DFT results

formula; space group; case; method; remark; result; experimental value
Ca3P2; P-3m1; -; DFT (PBEsol); -; V/N 25 Å3/atom; -
CsRb2KF4 (cesium rubidium potassium fluoride); Imm2; -; hybrid DFT (HSE06); -; V/N 24 Å3/atom; -
intermetallic PtAlPb; F-43m; -; PET-OMAD-S (machine-learned potential); -; bulk modulus B0 107 GPa; -
LaAlO3 (lanthanum aluminum oxide); Imma; -; hybrid DFT (HSE06); without LO-TO splitting; highest phonon wavenumber at q = 0 (without LO–TO splitting) 772 cm⁻¹; -
SnSe2; P-4m2; -; r²SCAN+D3(BJ); -; V/N 30 Å3/atom; SnSe2 (P-3m1): volume = 25.73 Å³/atom (diffraction)
InSb3SeTe5; R3m; cell parameters taken from BiSb3SeTe5; rVV10; -; min. optical phonon freq. at Γ (imag. as negative) 12.15 cm⁻¹; -
intermetallic Sc3Zr2TiCo6; Cmmm; biaxial ε∥ = +1.2%, (001) plane; DFT (r2SCAN); doubtful: two programs disagree under PBEsol; perpendicular strain ε⊥ along the (001) normal -0.652 %; -
Gd3GaC; Pm-3m; -; DFT (PBEsol); -; "electronic DOS in a window of about ±0.4 eV centered on the Fermi energy 0.594 states/eV per atom; spin polarisation near the Fermi level -15.49 %; Γ-point frequency of the computational cell's topmost phonon branch 473.4 cm⁻¹; largest local magnetic moment (spin contribution) 6.914 Bohr magnetons"; -